Calculated properties

InAl3 (P63/mmc), (0001) surface, 10.3 Å film by GGA-PBE -> surface formation energy 0.56 J/m^2
NaLi3Ta4O12 (No. 155) by SevenNet-0 (machine-learned potential) -> Debye temperature from elastic constants 499.3 K
CdZn5O6 (P3m1), Fe substituting for Zn (site 2 of 5), 1 in 20 by GGA-PBEsol (remark: doubtful: the moment doesn't fit the electron count, so bands are partly filled on this k-mesh) -> cell spin magnetic moment 4.801 Bohr magnetons, largest local magnetic moment (spin contribution) 3.448 Bohr magnetons
Y2LuScO6 (R3) by GGA-PBE -> atomic volume 13.6 Å³ per atom
BN, Sn substituting for B in a sheet, 1 in 16 by GGA-PBEsol -> substitution energy E_sub 5.95 eV
CoAl (No. 166) by GGA-PBE -> mean density of states in a window of roughly ±0.2 eV centred on E_F 0.888 states/eV per atom, mean carrier speed at the Fermi energy 3.336 10⁵ m/s, spin polarization near the Fermi level -45.75 %
InGaS2 (No. 186), ultrathin sheet, 1 ML by HSE06+D3(BJ) (remark: doubtful) -> CBM depth below vacuum 4.10 eV
CdSnPSb (No. 160), As atom occupying a P lattice site (AsP), on 1 of 7 sublattice sites by PET-OMat-S (machine-learned potential) -> substitution energy E_sub -0.08 eV
LaRhO3 (No. 62), (100) face, thickness t = 11.4 Å by LDA -> average nearest-neighbor distance ⟨d_NN⟩ 2.065 Å, slab thickness between the outermost nuclei 10.51 Å, minimum interatomic distance 1.951 Å
Hf4AgCu (No. 12), (100) face, thickness t = 22.7 Å by LDA (remark: doubtful: it includes the strain energy of another functional's geometry) -> surface formation energy 3.16 J/m^2
CdZnTe2 (No. 156) by PBE+D4 (remark: doubtful: it includes the strain energy of another functional's geometry) -> E_f -0.36 eV per atom
WSSe, ultrathin sheet by r²SCAN (remark: doubtful) -> VBM depth below vacuum 5.96 eV
NaLi7O4 (No. 215), Cd atom occupying a Na lattice site (CdNa), on 1 of 4 sublattice sites by GGA-PBEsol -> cell spin magnetic moment 0.978 Bohr magnetons, largest local magnetic moment (spin contribution) 0.124 Bohr magnetons
RhCo2 (No. 71) by GGA-PBEsol -> total magnetic moment per atom 1.43 μ_B/atom
CuInSeS (Cc), (010) surface, 8.0 Å film by r²SCAN -> average nearest-neighbor distance ⟨d_NN⟩ 2.340 Å, slab thickness between the outermost nuclei 6.372 Å, minimum interatomic distance 2.201 Å
Sn3SiGe3C (No. 160) by GGA-PBE -> calculated band gap 0.00 eV
GeAsSe (No. 52), ultrathin sheet, 1 ML by r2SCAN+D3(BJ) -> calculated E_g^dir 2.308 eV
WMoSe4 (No. 12) by LDA -> calculated E_g^dir 1.377 eV; vs lab value: WMoSe4 (alloy, P63/mmc): smallest direct gap = 1.6 eV (80 K, reflectance)
Mo4SeTe7 (No. 156), W atom occupying a Mo lattice site (WMo) (site 4 of 4), on 1 of 12 sublattice sites by WC (remark: doubtful: it includes the strain energy of another functional's geometry) -> substitution energy E_sub 0.67 eV
TiPdGe (No. 189), (10-10) face, thickness t = 13.2 Å by r²SCAN -> surface formation energy 1.70 J/m^2
YTaO4 (No. 14) by GGA-PBE -> m_e* 1.42 m_0
MgCd2S3 (No. 31), (100) face, thickness t = 8.2 Å by WC -> calculated band gap 2.30 eV
SnGeS2 (No. 26), ultrathin sheet, 4 monolayers by rev-vdW-DF2 -> hole conductivity effective mass (directional harmonic mean) 0.421 m_0
Ge7SnSi2 (No. 44) by GGA-PBEsol -> atomic volume 23.4 Å³ per atom